We ran DFT (LDA) on a 2D form of PbI$_{2}$ (parallel-stacked bilayer with I directly above non-interfacial I) and found that its binding energy of the two layers is 0.136 J/m². We ran DFT-r2SCAN on LaZn2 in P6/mmm and found that its energy of formation is -0.37 eV per atom. As measured, LaZn2 (Imma) has a formation enthalpy of -101.1 kJ/mol (powder, 298 K, solution calorimetry in liquid tin). We ran DFT-r2SCAN on BaCaZr$_{2}$O$_{6}$ in Amm2 and found that its volume is 14.5 Å³ per atom. When WSeS in P-3m1 (4/4 superlattice) is calculated with GFN1-xTB (tight binding), the mean electron mass is 0.56 electron masses. We ran PBE+D3(BJ) on a sheet of Bi2SeTe2 (two layers, turned 180°, Te over Se) (remark: doubtful) and found that its electron affinity is 4.48 eV. We ran DFT-PBEsol on ZrSnSe$_{2}$S$_{2}$ in P2/m (4/4 superlattice) (remark: doubtful: the k-mesh, or the interpolation on it, may be too coarse) and found that its density of states within about 0.4 eV of the Fermi level is 0.206 states/eV per atom. When AgIr in P4/mmm (1/1 superlattice) is calculated with DFT-PBE, the density is 15.50 g/cm³, the mean distance to the nearest neighbour is 2.693 Å, the lattice constant a is 2.693 Å, the lattice constant c is 4.434 Å, the mean distance from Ir to its 12 nearest neighbours is 2.846 Å and the mean distance from Ag to its 12 nearest neighbours is 2.846 Å. We ran DFT (LDA) on a sheet of CdI2 (two layers, turned 180°, I over a deeper I) and found that its binding energy of the two layers is 0.155 J/m². When Mg$_{2}$ZnCuO$_{4}$ in P-6m2 (2/2 superlattice) is calculated with DFT-PBEsol, the density of states within about 0.4 eV of the Fermi level is 0.240 states/eV per atom, the spin polarisation near the Fermi level is 0.69 % and the largest spin moment on one atom is 0.040 μB. We ran DFT-PBE on Cu$_{3}$Sn in P6$_{3}$/mmc and found that its energy of formation is 0.00 eV per atom. In experiments on Cu3Sn (orthorhombic Cu3Ti type, Pmmn), the formation enthalpy is -32.8 kJ/mol. We ran DFT-PBEsol on SiGeC$_{6}$ in P-4m2 (1/1 superlattice) and found that its mean electron mass is 0.47 electron masses. We ran DFT-PBEsol on HfTiBC in Pc (2/2 superlattice) and found that its energy of formation is -0.64 eV per atom. When a 2D form of InTe (bilayer, 180° twist, Te on top of In) is calculated with DFT (LDA), the binding energy of the two layers is 0.168 J/m². We ran MACE-MPA-0 (machine-learned potential) on Ag$_{2}$GaAlO$_{4}$ in P-3m1 and found that its volume is 12.0 Å³ per atom. When TaNbCN in Pmm2 (4 + 4 superlattice) is calculated with MACE-MPA-0 (machine-learned potential), the energy of formation is -0.64 eV per atom. We ran DFT (LDA) on a 2D form of PtSSe (double layer, interlayer rotation 180°, Se–Se eclipsed across the interface) (remark: doubtful) and found that its electron affinity is 5.43 eV. When HfTiPdZn in P4mm (1/1 superlattice) is calculated with MACE-MPA-0 (machine-learned potential), the volume is 17.1 Å³ per atom. We ran PBEsol0 on SnGe$_{3}$Se$_{2}$S$_{2}$ in Pm and found that its calculated band gap is 1.93 eV. When a 2D form of ScGaS$_{3}$ (bilayer, 180° twist, S above subsurface S) is calculated with DFT (LDA), the binding energy of the two layers is 0.247 J/m². When Ru$_{2}$GeSi in P2$_{1}$ is calculated with DFT-PBE, the energy of formation is -0.43 eV per atom. When VSnSe$_{2}$S$_{2}$ in P2/m (2/2 superlattice) is calculated with PBE+D3(BJ), the net moment is 0.14 μB per atom. We ran DFT-PBE on cubic GaSb and found that its density is 5.300 g/cm³, its mean distance to the nearest neighbour is 2.691 Å, its lattice constant a is 6.214 Å and its mean distance from Sb to its 4 nearest neighbours is 2.691 Å. When it is measured, the density is 5.6137 g/cm³ (single crystal, 298 K) and a = 6.095 Å (298 K). When RuPtNi$_{2}$Si$_{4}$ in Pm is calculated with DFT-PBEsol, the density of states within about 0.4 eV of the Fermi level is 0.317 states/eV per atom. We ran GW (G₀W₀@PBE) on Ge$_{4}$S$_{2}$TeSe in Pm (1/1 superlattice) and found that its calculated band gap is 0.20 eV.